Simulation summary

At the HSE level, C4Cu2KRb (Pmmm, orthorhombic) (superlattice with a 2 + 2 repeat) shows an enthalpy of formation of 0.23 eV/atom.
According to PET-OMat-S (machine-learned potential), CuLa2LiS2Sr2Te4 (Amm2, orthorhombic) (superlattice with a 1 + 1 repeat) has an enthalpy of formation of -1.51 eV/atom.
At the PET-OMAD-S (machine-learned potential) level, B4NbTa (P6/mmm, hexagonal) (superlattice with a 1 + 1 repeat) shows an enthalpy of formation of -0.76 eV/atom.
At the GGA-PBEsol level, CrMnTi4 (Cmme, orthorhombic) (superlattice with a 2 + 2 repeat) shows an enthalpy of formation of -0.07 eV/atom.
According to optB88-vdW, GaNbO6Sr2 (Fm-3m, cubic) (remark: doubtful: it includes the strain energy of another functional's geometry) has an enthalpy of formation of -3.15 eV/atom.
At the PET-OMat-S (machine-learned potential) level, Pt2Pd2Ni2AlGa (Pmmm) (2 + 2 superlattice) shows an enthalpy of formation of -0.52 eV/atom.
At the GGA-PBEsol level, Hf2NiCu3Ga2 (P3m1) shows an enthalpy of formation of -0.40 eV/atom.
At the RPA@PBEsol level, FeNi2Pd (P4/mmm, tetragonal) (remark: doubtful: it includes the strain energy of another functional's geometry) shows an enthalpy of formation of -0.12 eV/atom.
According to optPBE-vdW, InSnCu2 (P-6m2) (1 + 1 superlattice) (remark: doubtful: it includes the strain energy of another functional's geometry) has an enthalpy of formation of 0.03 eV/atom.
According to r²SCAN, Ag2GaRuSc4 (R-3m, rhombohedral) has an enthalpy of formation of -0.50 eV/atom.
According to r²SCAN, Pd2Pt2V (P4/n, tetragonal) (superlattice with a 2 + 2 repeat) has an enthalpy of formation of -0.32 eV/atom.
According to PET-OMAD-S (machine-learned potential), Cd2GeN4Si (P2221, orthorhombic) (superlattice with a 2 + 2 repeat) has an enthalpy of formation of -0.39 eV/atom.
According to RPA@r²SCAN, InMgPt2 (P4/mmm, tetragonal) has an enthalpy of formation of -0.73 eV/atom.
At the PBEsol+D3(BJ) level, MgN2Si (Cm, monoclinic) (remark: doubtful: it includes the strain energy of another functional's geometry) shows an enthalpy of formation of -1.21 eV/atom.
At the r²SCAN level, AgCd2Li2 (P4/n, tetragonal) (superlattice with a 2 + 2 repeat) shows an enthalpy of formation of -0.18 eV/atom.
At the PET-OMat-S (machine-learned potential) level, Gd2Ni2SnGe (P-6m2) (1 + 1 superlattice) shows an enthalpy of formation of -0.65 eV/atom.
At the r²SCAN+SOC level, GeLa4PTe2 (Cmmm, orthorhombic) (remark: doubtful: it includes the strain energy of another functional's geometry) shows an enthalpy of formation of -1.61 eV/atom.
According to HSE, BaCuInMg2 (I4mm, tetragonal) (remark: doubtful: it includes the strain energy of another functional's geometry) has an enthalpy of formation of -0.18 eV/atom.
At the r²SCAN+D3(BJ) level, GaInPSb (P2221, orthorhombic) (remark: doubtful: it includes the strain energy of another functional's geometry) shows an enthalpy of formation of -0.25 eV/atom.
At the GGA-PBEsol level, LuScSe2 (P-3m1, trigonal) (superlattice with a 4 + 4 repeat) shows an enthalpy of formation of -1.68 eV/atom.
According to SOGGA, AgBa2CuSb2 (P-6m2, hexagonal) (superlattice with a 1 + 1 repeat) has an enthalpy of formation of -0.71 eV/atom.
According to r²SCAN+rVV10, CoIrLiSi (P3m1, trigonal) (superlattice with a 3 + 3 repeat) has an enthalpy of formation of -0.50 eV/atom.
According to PET-OMat-S (machine-learned potential), GaHf2InTa2 (P2/m, monoclinic) (superlattice with a 1 + 1 repeat) has an enthalpy of formation of -0.09 eV/atom.
According to vdW-DF3-opt2, PbPd3 (Pm-3m, cubic) (remark: doubtful: it includes the strain energy of another functional's geometry) has an enthalpy of formation of -0.29 eV/atom. Experiment gives it a formation enthalpy of -118 kJ/mol (give or take 0.032, by direct synthesis calorimetry).